First-principles data

We ran r2SCAN+rVV10 on orthorhombic AlAsSZn (space group Pmn2₁) and found that its magnetic moment is 0.00 μB/atom. We ran HSE06 with spin-orbit coupling on CsBiSiS4 (space group P21/c) and found that its computed bandgap is 2.62 eV. We ran hybrid DFT (HSE06) on tetragonal Mg₂SSe (space group P4̄m2) and found that its computed minimum direct band gap is 3.81 eV, its ρ_calc is 2.71 g/cm3 and its E_compound − E_competing phases is 22 meV atom⁻¹. We ran r2SCAN+rVV10 on the (023) face of orthorhombic PbS₂Y₄ (space group Cmcm) and found that its electron work function is 3.21 eV. We ran DD-RSH-CAM with spin-orbit coupling on orthorhombic AsLiN₂ (space group Pna2₁) and found that its computed excess of the smallest direct bandgap over the fundamental bandgap at the DD-RSH-CAM level is 0.20 eV. We ran DFT (r2SCAN) on cubic CaCu₆O₈ (space group Fm3̄m) and found that its formation energy per atom is -1.03 eV atom⁻¹. We ran DFT (r2SCAN) on Sr3Ag2 (space group R-3) and found that its shear modulus μ is 10 GPa and its E is 27 GPa. We ran DFT (r2SCAN) on trigonal CaO₅Zn₄ (space group P3m1) and found that its formation energy per atom is -1.85 eV atom⁻¹. When the (103) surface of chalcopyrite MgSnAs2 (space group I-42d) is calculated with r2SCAN+rVV10, the surface formation energy is 0.84 J/m². We ran DFT (r2SCAN) on Ag2Au5 (space group C2/c) and found that its magnetic moment is 0.00 μB/atom. When trigonal AlCo₂ (space group P3̄m1) is calculated with DFT (r2SCAN), the computed bandgap is 0.00 eV. We ran DFT (r2SCAN) on cubic CoGaMnV (space group P4̄3m) and found that its ρ_calc is 7.92 g/cm3, its E_compound − E_competing phases is 53 meV atom⁻¹, its cohesive energy of the solid is 4.13 eV atom⁻¹ and its N(E_F) is 0.52 per eV per atom. When the (110) face of cubic MnO₁₂Sr₄Ti₃ (space group Im3̄m) is calculated with DFT (r2SCAN), the surface formation energy is 1.38 J/m². We ran hybrid DFT (HSE06) on monoclinic CuGe₂P₃ (space group Cc) and found that its computed bandgap is 0.66 eV. In experiments on CuGe2P3 (phase not stated), the band gap is 0.9 eV (298 K). When the neutral Bi vacancy in tetragonal Bi₃O₂S₃ (space group I4/mmm) is calculated with r2SCAN+rVV10, the net magnetic moment of the vacancy supercell relative to the pristine supercell is 0.00 μ_B. We ran HSEsol on tetragonal Ag₂AlGaSe₄ (space group I4̄) and found that its magnetic moment is 0.00 μB/atom. We ran r2SCAN+rVV10 on the (1̄11) face of triclinic Cu₂SeSnTe₃Zn (space group P1) and found that its surface formation energy is 0.50 J/m². We ran r2SCAN+rVV10, against HSE06's band edges on interstitial H in monoclinic Sb₃Se₆Tb (space group P2₁/m) (remark: 4f levels left out) and found that its energy separation between the deepest defect level and the nearest band edge is 0.50 eV, its donor level below the CBM is 0.50 eV and its acceptor level above the VBM is 0.52 eV. We ran DFT (r2SCAN) on the (010) face of olivine-type LiO₄ScSi (remark: may be polar) and found that its surface formation energy is 1.53 J/m². When tetragonal BeCu₃ (space group P4/mmm) is calculated with DFT (r2SCAN), the formation energy per atom is -0.05 eV atom⁻¹. We ran DFT (r2SCAN) on the (112̄0) face of hexagonal AlCuTm (space group P6̄2m) and found that its surface formation energy is 1.57 J/m². When monoclinic Ba₂O₉V₃ (space group P2₁) is calculated with r2SCAN+U, the ρ_calc is 4.54 g/cm3 and the E_compound − E_competing phases is -1 meV atom⁻¹. We ran DFT (r2SCAN) on the (202̄1) face of hexagonal Co₃Ga₂La (space group P6/mmm) and found that its electron work function is 3.81 eV. We ran the study of doping limits (r2SCAN+rVV10, against HSE06's band edges) on tetragonal MgP₄Si₂Zn (space group I4̄) and found that its p-type doping limit relative to the valence band maximum is 0.52 eV and its n-type pinning energy below the CBM is -0.17 eV. When N-phase sodium metaniobate is calculated with hybrid DFT (HSE06), the computed minimum direct band gap is 4.36 eV, the bandgap calculated with spin–orbit coupling (SOC) is 4.34 eV, the ρ_calc is 4.56 g/cm3 and the E_compound − E_competing phases is 12 meV atom⁻¹. Measurements on NaNbO3 (Pbcm) find a smallest direct gap of 4.45 eV (295 K, spectroscopic ellipsometry) and a band gap of 3.28 eV (approximate). Measurements on NaNbO3 (orthorhombic, Pbcm) find a density of 4.55 g/cm³. When the (103) face of tetragonal Sr₅Tl₃ (space group I4/mcm) is calculated with r2SCAN+rVV10, the surface formation energy is 0.60 J/m². We ran hybrid DFT (HSE06) on cubic Hf₃O₈Si (space group P4̄3m) and found that its computed bandgap is 6.03 eV. We ran DFT (r2SCAN) on the (211) face of tetragonal Hf₂Si₂Ti (space group P4/mbm) (remark: on (211), O next to Hf and Ti, H to Hf and Si) and found that its r2SCAN E_act for H₂O_ads dissociation is 0.08 eV and its E_TS for H₂O dissociation in r2SCAN is -1.207 eV. We ran DFT (r2SCAN) on the (20-23) surface of Ta4SiC2 (space group P63/mmc) and found that its surface formation energy is 2.70 J/m². When the (110) surface of Mn2Co5SiB2 (space group P4/mbm) is calculated with RPBE, the DFT-RPBE adsorption energy E_ads of O is -0.052 eV. When the (210) face of tetragonal Ge₂InY₂ (space group P4/mbm) is calculated with RPBE, the non-dissociative N₂ adsorption energy with the RPBE functional is -0.36 eV. We ran DFT (r2SCAN) on V2Sb (space group Pmmn) and found that its ρ_calc is 7.03 g/cm3, its E_compound − E_competing phases is 46 meV atom⁻¹, its cohesive energy of the solid is 4.19 eV atom⁻¹ and its N(E_F) is 0.28 per eV per atom.